[HSE06] BaAgSeF in P4/nmm, tetragonal: volume = 22.6 Å³/atom
[r²SCAN+D3(BJ)] rhombohedral bismuth selenide in R3̄m, rhombohedral, uniaxial [0001] strain of -3%: volume = 28.5 Å³/atom; vs experiment: unstrained Bi2Se3 (R-3m): volume = 28.38 Å³/atom (diffraction)
[HSE06] Ca₆SeTe₂S₃ in C2, monoclinic: calculated band gap = 2.49 eV
[r2SCAN] Si₄C₃Ge in I4̄2m, tetragonal, uniaxial [110] strain of -0.5% (remark: without LO-TO splitting): top optical phonon = 735 cm-1
[r²SCAN+D3(BJ)] γ-indium monoselenide in R3m, rhombohedral, under biaxial strain of +2.4% in the (0001) plane (remark: without LO-TO splitting): top optical phonon = 219 cm-1; vs experiment: unstrained InSe (γ (3R), R3m): highest zone-centre phonon = 225 cm⁻¹ (single crystal, A1 nonpolar mode, Raman scattering)
[r²SCANh] BaLi₂Te₂ in I4/mmm, tetragonal: calculated smallest direct gap = 2.168 eV
[PBEsol] ordered PbSi₀.₅Ge₁.₅ in Cm, monoclinic, lattice parameters set to Sn₂SiGe₃ values: density of states within about 0.2 eV of the Fermi level = 0.092 states/eV per atom
[PBE0] rock-salt CaSe in Fm-3m: calculated band gap = 3.71 eV; vs experiment: band gap = 3.85 eV (NaCl type, single crystal, 2 K, indirect, X conduction band to Γ valence band)
[HSE06] CaZrCo₂ in P4/mmm, tetragonal (remark: doubtful): energy of formation = -0.15 eV/atom
[PET-MAD-S 1.6 (machine-learned potential)] SnSi₁₁ in P3m1, trigonal: bulk modulus = 82 GPa
[HISS] ordered Ga₀.₅In₀.₅SbTe₃ in Imm2, orthorhombic: density of states within about 0.2 eV of the Fermi level = 0.314 states/eV per atom
[PBEsol] Cs2SI4Br2 in I4/mmm: calculated band gap = 0.26 eV